{"formula": "hexagonal MnTe", "sg": "No. 194", "case": "ε_biax = -1% in the (0001) plane", "xc": "DFT (r2SCAN)", "largest on-site spin moment [Bohr magnetons]": 4.086, "experiment": "MnTe (P63/mmc): ordered moment 4.62 μB (for Mn, at 2 K, by neutron diffraction, on a single crystal)"}
{"formula": "orthorhombic GeSe2Sn", "sg": "No. 31", "case": "ε_biax = +2.4% in the (010) plane", "xc": "rev-vdW-DF2", "lattice constant a [Å]": 4.134, "length of lattice vector b [Å]": 11.19, "c [Å]": 4.552, "volumetric mass density [g/cm^3]": 5.509, "mean nearest-neighbour distance [Å]": 2.679, "shortest Se–X distance (X in the first shell) [Å]": 2.577}
{"formula": "rhombohedral CdN2Ti", "sg": "No. 166", "xc": "PET-OMat-S (machine-learned potential)", "lowest optical phonon frequency at Γ (imaginary shown as negative) [1/cm]": -221.4}
{"formula": "trigonal GeN2Zn", "sg": "No. 156", "xc": "hybrid DFT (HSE06)", "computed VBM–CBM gap [eV]": 0.6, "experiment": "GeN2Zn (Pna21): band gap 3.4 eV (photoluminescence)"}
{"formula": "tetragonal Bi2GeTe4", "sg": "No. 119", "xc": "rev-vdW-DF2", "V/N [Å^3/atom]": 34, "experiment": "Bi2GeTe4 (R-3m): volume 29.61 Å³/atom (diffraction)"}
{"formula": "zinc-blende GeC", "sg": "F-43m", "case": "+1% biaxial strain in the (001) plane", "xc": "PBE0@PBE", "computed smallest valence-to-conduction band gap at the same k-point [eV]": 5.020}
{"formula": "tetragonal C2VZr", "sg": "No. 123", "xc": "DFT-PBEsol", "bulk modulus K [GPa]": 259}
{"formula": "rhombohedral AlGaO3", "sg": "No. 161", "xc": "DFT-PBE", "hole effective mass mh* harmonically averaged over directions [m0]": 1.553}